formula  space group  system  observed  functional  remark  result
Sr₃Ru₂O₅Br₂  I4/mmm, no. 139  ε_biax = +3% in the (001) plane  -  r²SCAN  -  density of states within about 0.4 eV of the Fermi level 0.549 states/eV per atom
Hg₂AsI  P3m1, no. 156  -  -  PET-MAD-S 1.6 (machine-learned potential)  -  bulk modulus 27 GPa
Ta₈C₅  R-3m, no. 166  -  -  PBEsol+SOC  -  density of states within about 0.4 eV of the Fermi level 0.417 states/eV per atom
CsCrGeO4  Pna21  -  -  PBE+U  -  largest spin moment on one atom 2.890 μB
ZrSnTe4  -  sheet, +1.6% biaxial strain in its plane  -  GGA-PBEsol  -  energy relative to the unstrained cell 4.047 meV/atom; mean in-plane stress, positive in tension 0.855 N/m
CdI2-type PtSe₂  -  -  a = 3.727 Å (1T bulk), density = 9.53 g/cm³  PBE+D3(BJ)  -  lattice constant a 3.773 Å; lattice constant c 4.806 Å; density 9.894 g/cm³; mean distance to the nearest neighbour 2.526 Å
Ti₃Ru₈Al  R3m, no. 160  -  -  GGA-PBEsol  -  density 9.135 g/cm³; mean distance to the nearest neighbour 2.638 Å; lattice constant a 5.013 Å; lattice constant c 24.54 Å; mean distance from the Ti site to its 16 nearest neighbours 2.972 Å
WReS2Se2  P3m1  -  -  PET-OMat-S (machine-learned potential)  doubtful: it includes the strain energy of another functional's geometry  energy of formation -0.42 eV per atom